CGeSiSn (Pmn2_1), uniaxial strain ∥ [001]: +2%, transverse dimensions constant; LDA; computed band gap: 0.00 eV
SnGeS2 (Pmc21); rev-vdW-DF2; volume: 22.7 Å³/atom
Co8GeSi3 (Pm), under uniaxial strain of -3% in the [010] direction; PBEsol; spin polarisation near the Fermi level: -4.87 %; largest spin moment on one atom: 0.273 μB; energy relative to the unstrained cell: 8.983 meV/atom; uniaxial stress, positive in tension: -8.877 GPa
Hf3S10Zr2, isolated sheet, uniaxial Δa/a0 = +1.5%, with a the shortest lattice vector; GLLB-SC; computed smallest direct gap: 2.526 eV
BrFPb (P4/nmm); PBEsol; computed smallest direct gap: 2.422 eV
Co2H6SnZr (Amm2), antiferromagnetic order between adjacent (100) planes; PBE (remark: doubtful); largest spin moment on one atom: 0.390 μB
In4TeSeS2 (P3m1); PBEsol+D3(BJ); volume: 27.0 Å³/atom
As2CeIn2 (P-3m1); PW91; largest spin moment on one atom: 0.000 μB
Mo2SSe7W2 (Cm); GFN1-xTB (tight binding) (remark: doubtful); mean electron mass: 0.82 m_e
Pb4SSeTe2 (Pm); PET-OMat-S (machine-learned potential) (remark: doubtful: it includes the strain energy of another functional's geometry); energy of formation: -0.46 eV/atom
scandium phosphide (ScP) (Fm-3m), constrained to the PrP lattice; PBE; bulk modulus: 23 GPa
magnesium oxide (MgO) (Fm-3m), (111) plane strained biaxially by -0.8%; GW (G0W0@PBE); computed smallest direct gap: 7.027 eV; vs measured: unstrained MgO (Fm-3m): band gap 7.8 eV (direct)
BiLi2NbO6 (R3); PW91; mean electron mass: 0.66 m_e
Bi2FeLuO6 (R-3), external pressure of 20 GPa; CHGNet 0.3.0 (machine-learned potential); volume: 12.1 Å³/atom
AlAs3B2 (Cmcm); rev-vdW-DF2; density: 3.733 g/cm³; mean distance to the nearest neighbour: 2.019 Å; lattice constant a: 3.563 Å; lattice constant b: 19.19 Å; lattice constant c: 7.114 Å; mean distance from the As site to its first shell of neighbours: 1.995 Å
strontium titanate (SrTiO3) (Amm2), (010) plane strained biaxially by -1%; PBE; static permittivity: 169.2; vs measured: unstrained SrTiO3 (Pm-3m): static permittivity 300 (microwave)
Mn5ZnO8 (F-43m); vdW-DF-C09; density of states within about 0.4 eV of the Fermi level: 0.608 states/eV per atom; spin polarisation near the Fermi level: -63.71 %; largest spin moment on one atom: 4.103 μB
S4TaW (P2/m); PET-OMat-S (machine-learned potential) (remark: doubtful: it includes the strain energy of another functional's geometry); energy of formation: -0.76 eV/atom
CdSSeZn (Pm), under uniaxial strain of -1% in the [010] direction; GLLB-SC; mean electron mass: 0.14 m_e
Cu2Sb2Sr (P4/nmm); PBEsol; density of states within about 0.2 eV of the Fermi level: 0.298 states/eV per atom
GeSi5 (Pm), +1.2% shear strain between [010] and [001]; PBEsol; mean electron mass: 0.32 m_e
SnGeSi2O8 (Pm), +2% biaxial strain in the (010) plane, other dimensions held; GW (G0W0@PBE); computed band gap: 3.53 eV
AsCoCuSb (P3m1); PBEsol; energy of formation: -0.11 eV/atom
La2O6PbSn (R3); SevenNet-l3i5 (machine-learned potential); volume: 16.9 Å³/atom
Br3ClNa4 (Pm-3m); SCAN; mean electron mass: 0.34 m_e
Bi2ClO4Pr (P4/mmm); PBE+U; net moment: 0.25 μB/atom
CMo2Nb2O3 (P3m1); rev-vdW-DF2; volume: 11.1 Å³/atom
TaTi (Cmmm), under uniaxial strain of -1.6% in the [100] direction; PBEsol; lattice constant a: 3.177 Å; lattice constant b: 4.623 Å; lattice constant c: 4.627 Å; density: 11.18 g/cm³; mean distance to the nearest neighbour: 2.805 Å; shortest distance from Ti to its first shell of neighbours: 2.805 Å
GaAl5N6 (P3m1); HSE06@PBE; computed band gap: 4.17 eV
Ge5N8Si (I-4), ε_biax = +3% in the (001) plane, all other strains zero; HSE06@PBE; computed smallest direct gap: 2.728 eV
tetragonal calcium chloride; PBE; static permittivity: 7.1; vs measured: CaCl2 (deformed rutile, Pnnm): static permittivity 10.5
rock-salt magnesium telluride; LDA; computed smallest direct gap: 2.232 eV; vs measured: MgTe (F-43m): band gap 3.67 eV (2 K)